{"formula": "CaNiMnO4 (calcium nickel manganese oxide)", "sg": "Pmc21, #26", "xc": "r2SCAN+U", "mean linear thermal expansion at 300 K in the full quasi-harmonic approximation by r2SCAN+U [10⁻⁶/K]": 9.6, "share of the positive part of the expansion at 300 K that modes with a negative Grüneisen parameter cancel, by r2SCAN+U [%]": 0.00}
{"formula": "CrBO3", "sg": "Pnma", "xc": "r2SCAN+U", "mean linear thermal expansion at 300 K in the full quasi-harmonic approximation by r2SCAN+U [10⁻⁶/K]": 4.6, "share of the positive part of the expansion at 300 K that modes with a negative Grüneisen parameter cancel, by r2SCAN+U [%]": 0.00, "measured": "CrBO3 (R-3c): linear thermal expansion coefficient = 6 10⁻⁶/K (powder, 295 to 903 K, high-temperature X-ray diffraction)"}